DFT results

| compound | symmetry | theory | remark | volume [Å³/atom] | measured |
|---|---|---|---|---|---|
| CaZrCo4Si4 | C2/m | SevenNet-l3i5 (machine-learned potential) | - | 14 | - |
| V2CSi | R-3m | r²SCAN | - | 11 | - |
| GaInSc4 | P-6m2 | GGA-PBE | - | 22 | - |
| bcc tungsten | - | SCAN | - | 15 | volume 15.85 Å³/atom (diffraction) |
| Sn2SiGe3 | Cm | PET-OMat-S (machine-learned potential) | - | 27 | - |
| Si5C3 | Cm | Tersoff (force field) | - | 12 | - |
| GaInAs2 | Cm | PET-MAD-S 1.6 (machine-learned potential) | - | 26 | - |
| WZrHf2O8 | P-4m2 | GGA-PBE | - | 11 | - |
| Cd2Zn2Se3S | Fmm2 | GGA-PBEsol | - | 24 | - |
| rock-salt indium(III) phosphide | - | MACE-MPA-0 (machine-learned potential) | - | 21 | InP (F-43m): volume 25.03 Å³/atom (diffraction) |
| SnGe4Si4C3 | Cm | MACE-MPA-0 (machine-learned potential) | doubtful: it relaxed to a cell whose proportions differ from the given one's by over 8% | 17 | - |
| Zn5MgO6 | Cm | SevenNet-0 (machine-learned potential) | - | 12 | - |